Computed values

CdKI2Br (No. 123) | PBEsol | calculated band gap Eg: 0.00 eV
1T-HfS2 | SevenNet-l3i5+D3(BJ) (machine-learned potential) | bulk modulus B: 46 GPa; vs measured: bulk modulus = 31.9 GPa
indium aluminum antimonide InAlSb2 (No. 115), uniaxial [001] strain of +0.8% | PET-MAD-S 1.6+D3(BJ) (machine-learned potential) | volume per atom: 31.7 Å³/atom
Zr-Pd-Ni compound Zr2PdNi (No. 123) | WC | ΔEf: -0.49 eV per atom
lithium cobalt fluoride LiCoF4 (No. 14), uniaxial [100] strain of -3% | MACE-MPA-0 (machine-learned potential) (remark: not the ground state) | energy difference ΔE with respect to the unstrained lattice: 1.864 meV/atom | σ (uniaxial, tension positive): -1.692 GPa
yttrium lutetium oxide YLuO3 (No. 156) | PBEsol | hole effective mass (harmonic mean over directions): 0.870 m₀
magnetite (Fe3O4) | PBEsol | spin polarization near EF: -75.21 % | largest atomic spin magnetic moment: 3.356 Bohr magnetons; vs measured: ordered moment = 3.82 μB (for Fe, A site, polarized neutron diffraction)
Hf-V-Ni compound Hf6V7Ni (No. 194) | PBE | net magnetic moment μ: 0.00 μB/atom
WTeMoO9 (P3m1), +3% shear strain between [0001] and [1-100] | PBEsol (remark: doubtful) | hole effective mass (harmonic mean over directions): 1.577 m₀
β-SnS, uniaxial [001] strain of +1.2% | LDA | calculated lowest direct bandgap: 0.555 eV; vs measured: unstrained SnS (orthorhombic puckered-layer (Pmcn), Pnma): smallest direct gap = 1.28 eV (300 K, polarized reflection/transmission)
HfSiC2 (P63mc) | PBE | mass density: 7.223 g/cc | average nearest-neighbor distance ⟨dNN⟩: 1.977 angstrom | a: 3.308 angstrom | Hf-site bond length averaged over the 4 nearest neighbours: 2.136 angstrom
alpha′-InAg3 (No. 221), under an applied pressure of 15 GPa | PBEsol | softest optical mode frequency at q = 0 (negative if unstable): 129.0 1/cm
Al2Ga2GeO8 (No. 8) | PBEsol | a: 11.96 angstrom | b: 2.969 angstrom | unit cell dimension c: 9.297 angstrom | mass density: 4.817 g/cc | average nearest-neighbor distance ⟨dNN⟩: 1.829 angstrom | cell angle beta (conventional cell): 124.6 deg
palladium nickel silicide PdNiSi2 (No. 26) | PBEsol (remark: doubtful: it includes the strain energy of another functional's geometry) | ΔEf: -0.57 eV per atom
titanium niobium oxide TiNbO4 (No. 119) | PBEsol | a: 3.902 angstrom | unit cell dimension c: 9.570 angstrom | mass density: 4.668 g/cc | average nearest-neighbor distance ⟨dNN⟩: 1.987 angstrom | d_min(O–first shell): 1.987 angstrom | largest O–ligand distance in the first coordination shell: 2.013 angstrom
HfSiO4 (No. 65), under an applied pressure of 4.5 GPa | GW (G0W0 from PBE) | calculated band gap Eg: 3.81 eV; vs measured: HfSiO4 (amorphous) at ambient pressure: band gap = 6.0 eV
strontium titanium niobium oxide Sr2TiNbO6 (No. 123), +1.2% isotropic strain within the (110) plane | PBEsol | volume per atom: 12.6 Å³/atom
rhombohedral perovskite NbKO3, R3c before relaxation | PBE | structural energy difference relative to the R3m form: -0.08 meV/atom
B2 YMg (Pm-3m) | PBE | density of states N(E) averaged over approximately EF ± 0.2 eV: 1.283 states/eV per atom | ⟨vF⟩: 3.072 10⁵ m/s | GH: 20.16 GPa | E_VRH: 52.03 GPa | elastic stiffness constant C11: 51.67 GPa | elastic stiffness constant C12: 36.27 GPa; vs measured: shear modulus = 26.8 GPa (Voigt average from measured stiffnesses), C11 = 53.3 GPa, C12 = 36.4 GPa
tungsten molybdenum sulfide WMoS4, nanosheet | PET-OMat-S (machine-learned potential) (remark: without LO-TO splitting) | top zone-centre optical mode: 448 1/cm
tin hafnium zirconium oxide Sn3HfZr2O9 (No. 65) | LDA | calculated band gap Eg: 1.67 eV
WO3 (P-421m) | PET-MAD-S 1.6 (machine-learned potential) (remark: without LO-TO splitting) | top zone-centre optical mode: 1031 1/cm
Sn2Si2CGe3 (No. 160), under an applied pressure of 1 GPa | r²SCAN | a: 3.928 angstrom | unit cell dimension c: 39.08 angstrom | mass density: 4.994 g/cc | average nearest-neighbor distance ⟨dNN⟩: 2.361 angstrom | d_min(Sn–first shell): 2.196 angstrom | largest Sn–ligand distance in the first coordination shell: 2.581 angstrom
GaScB2N4 (No. 111), uniaxial strain ∥ [110]: +1.6%, transverse dimensions constant | SCAN | hole effective mass (harmonic mean over directions): 1.275 m₀ | energy difference ΔE with respect to the unstrained lattice: 2.524 meV/atom | σ (uniaxial, tension positive): 5.657 GPa